Cs2SrSn2S4 (space group C2/m)
functional: BLYP
hole effective mass m_h* harmonically averaged over directions: 0.716 m₀

triclinic SrV₂P₄O₁₄ (space group P-1), Cl dopant on an O site (site 5 of 7), 1 in every 28 substituted
functional: r2SCAN meta-GGA
maximum site-projected spin moment: 2.029 μ_B

Pt3Al (space group I4/mcm), W substituting for Pt (site 1 of 2), 1 in 24
functional: DFT-LDA
density of states within about 0.4 eV of the Fermi energy: 0.527 states/eV per atom

GdScSi (space group I4/mmm), (100) surface, 4.2 Å film
functional: PBEsol+SOC
net magnetic moment μ: 2.6 μ_B/atom

Ir2AuSi2 (space group I4/mmm), (101) surface, 3.5 Å film
functional: PET-OMAD-S (machine-learned potential)
surface formation energy: 1.8 J/m²

LaYPd2In4 (space group Amm2), (010) surface, 6.8 Å film
functional: r2SCAN+D3(BJ)-ATM
density of states within about 0.2 eV of the Fermi energy: 0.666 states/eV per atom

monoclinic In₅N₂PAs₂ (space group Cm), S dopant on an As site, 1 in every 6 substituted
functional: AM05
density of states within about 0.4 eV of the Fermi energy: 0.120 states/eV per atom

orthorhombic Ti₂Ga (space group Cmcm)
functional: r2SCAN meta-GGA
unit cell dimension a: 3.032 Å
b-axis length: 13.96 Å
c: 4.562 Å
calculated density: 5.690 g/cm^3
average nearest-neighbour interatomic distance: 2.726 Å
minimum interatomic distance: 2.705 Å

Sn2Si9C (space group P3m1), Co substituting for Si (site 6 of 9), 1 in 27
functional: DFT (PBEsol)
energy of substitution: 1.3 eV

tetragonal AuAg₂In (space group P4/mmm)
functional: r2SCAN meta-GGA
unit cell dimension a: 4.113 Å
c: 4.339 Å

tetragonal Zr₂Ti₂PdAu (space group I-4m2)
functional: r2SCAN meta-GGA
isotropic aggregate V_S: 2.123 km s⁻¹
Debye temperature (elastic): 268.6 K

cubic VF₃ (space group Pm-3m), neutral F monovacancy, fluorine-rich, 32 atoms/cell
functional: r2SCAN+rVV10
defect formation enthalpy ΔH_f: 5.0 eV

monoclinic Na₂Cu₂ZrS₄ (space group C2/m)
functional: HSE06 hybrid DFT
unit cell dimension a: 13.73 Å
b-axis length: 3.740 Å
c: 7.075 Å
calculated density: 3.886 g/cm^3
average nearest-neighbour interatomic distance: 2.463 Å
conventional unit cell angle β: 112.6 °
observed: a = 13.657, b = 3.72, c = 7.025 Å (single crystal, 113 K, single-crystal X-ray diffraction, on the paper's own axes)

triclinic Ga₄Al₄AsSb₇ (space group P1), neutral Ga antisite on the Al site (site 4 of 4), relative to the pure elements, supercell of 32 atoms
functional: r2SCAN+D3(BJ)
defect formation enthalpy ΔH_f: 0.1 eV

zinc-blende Si₀.₅Ge₀.₅, Rh dopant on a Si site, 1 in every 16 substituted
functional: r2SCAN meta-GGA
energy of substitution: 0.9 eV

orthorhombic AgCuAu₂Sn₂ (space group Cmme), (110) facet, thickness t = 8.0 Å
functional: HISS
theoretical band-gap energy: 0.0 eV

trigonal V₂CoNi₂Si₄ (space group P3m1), neutral Ni monovacancy (next to 7 Si and 1 V), 36 atoms/cell
functional: PBEsol+DMFT
largest paramagnetic-state d-shell local moment at long times: 1.334 μ_B
largest unscreened (instantaneous) d-shell local moment: 2.271 μ_B

InSnSb (space group R3m), Cd substituting for In (site 1 of 2), 1 in 8
functional: PET-MAD-S 1.6 (machine-learned potential)
energy of substitution: 0.2 eV

tetragonal BaPt₄B₄ (space group I4/m), C dopant on a B site, 1 in every 12 substituted
functional: r2SCAN meta-GGA
unit cell dimension a: 8.473 Å
c: 3.557 Å
⟨d_NN⟩ (dopant site, 6-fold coordination): 2.221 Å
ΔV_atom/V_atom: 0.017 %

orthorhombic ZrAuAl₂ (space group Cmcm)
functional: PET-OMat-S (machine-learned potential)
K_0: 118 GPa

orthorhombic Sn₂ZnO₃ (space group Pmn2₁)
functional: AK13
median optical transition energy E_med: 5.085 eV

CrAg8 (space group I4/mmm), (001) surface, 4.1 Å film
functional: r2SCAN meta-GGA
maximum site-projected spin moment: 4.298 μ_B

tetragonal Nb₄Sn₃ (space group I4/mmm), Ga dopant on a Sn site (14-fold site), 1 in every 15 substituted
functional: HSE06 hybrid DFT
remark: doubtful
energy of substitution: -0.2 eV

Cr5Fe3 (space group Cmmm)
functional: DFT (PBEsol)
mean atomic volume: 11 Å^3/atom